Simulation summary

crystal & symmetry & experiment & method & result \\
\hline
C₁₂H₁₂BrP & C2/m, monoclinic & - & r2SCAN+rVV10 & formation energy from the elements -0.03 eV atom⁻¹ \\
Al₄CuRh₃ & Pmmm, orthorhombic & - & r²SCAN & Vzz at the Cu nucleus -0.56 ×10²¹ V/m²; (Vxx − Vyy)/Vzz at the Cu site 0.59; abs(CQ) for Cu 2.95 MHz; highest ν_NQR(Cu) 1.56 MHz \\
MnTl₂CsCl₅ & I4/mcm, tetragonal & - & r2SCAN+U+rVV10 & me* in the ab plane 0.69 m0; electron m* (∥ c) 1.6 m0 \\
Cu₂Y₃Si₄ & C2/m, monoclinic & - & r²SCAN & V/N 18.7 Å3/atom \\
Ca2Cu3 & Immm & - & r²SCAN & occupation n_3d per Cu atom 9.8; occupied Cu 3d band center relative to the Fermi level -3.10 eV \\
CsVCl3 & P63/mmc & ordered moment = 1.97 μB (for V, neutron diffraction) & r2SCAN+U+rVV10 & maximum spin moment within an atomic sphere 2.44 μ_B; min E(other magnetic orders) − min E(altermagnetic orders) -0.4 meV per magnetic atom \\
GaAuSe₂ & I4̄2m, tetragonal & - & r2SCAN+rVV10 & hole eff. mass (ab plane) 0.54 m0; hole effective mass along the c axis 1.1 m0 \\
SnGaBaH & P3m1, trigonal & - & r²SCAN & bulk-to-shear modulus ratio 1.28; longitudinal wave speed cL 3.90 km s⁻¹; transverse wave speed cT 2.41 km s⁻¹; Debye-averaged speed of sound 2.66 km s⁻¹; characteristic Debye temperature Θ 273 K; amorphous limit of the lattice thermal conductivity 0.58 W m⁻¹ K⁻¹ \\
CsK3Sb2O5 & Cm & - & r2SCAN + SOC & r2SCAN-calculated gap including spin-orbit effects 3.33 eV \\
ScP3O9 & Cc & - & r²SCAN & Vzz at the Sc nucleus -1.04 ×10²¹ V/m²; (Vxx − Vyy)/Vzz at the Sc site 0.60; abs(CQ) for Sc 5.52 MHz; highest ν_NQR(Sc) 1.14 MHz \\
CoTe (cobalt monotelluride) & P6₃/mmc, hexagonal & - & r²SCAN & ε2^inter(3 eV) 11; ε2^inter(5 eV) 12 \\
C₈H₈Br₂O & P2₁, monoclinic & - & r2SCAN+rVV10 & Vzz at the O nucleus 15.3 ×10²¹ V/m²; (Vxx − Vyy)/Vzz at the O site 0.77; abs(CQ) for O 9.44 MHz; highest ν_NQR(O) 2.59 MHz \\
C₁₄H₁₂Co₃N₂O₁₂ & P1̄, triclinic & - & r2SCAN+rVV10 shifted to the HSE06 gap & long-wavelength refractive index 1.78; ε_inf 3.17; real refractive index (589 nm) 1.82; birefringence Δn at long wavelengths 0.256; optical anisotropy Δn (589 nm) 0.285; Abbe coefficient 27 \\
Mg3TiPd12 & P4/mmm & - & r²SCAN & Vzz at the Ti nucleus -0.29 ×10²¹ V/m²; (Vxx − Vyy)/Vzz at the Ti site 0.00; abs(CQ) for Ti 1.72 MHz; highest ν_NQR(Ti) 0.368 MHz \\
SrCaMnSe3 & Pnma & - & r2SCAN+rVV10 & occupation n_3d per Mn atom 5.4; normalized first moment of the occupied Mn 3d projected density of states about the VBM -2.58 eV; occupation n_4p per Se atom 5.3; normalized first moment of the occupied Se 4p projected density of states about the VBM -2.26 eV \\
VPaLiS₄ & Imma, orthorhombic & - & r2SCAN shifted to the HSE06 gap & long-wavelength refractive index 2.60; ε_inf 6.75; real refractive index (589 nm) 3.19; birefringence Δn at long wavelengths 0.167; optical anisotropy Δn (589 nm) 0.405; photon energy at which the direct absorption coefficient reaches 1 μm⁻¹ 1.98 eV \\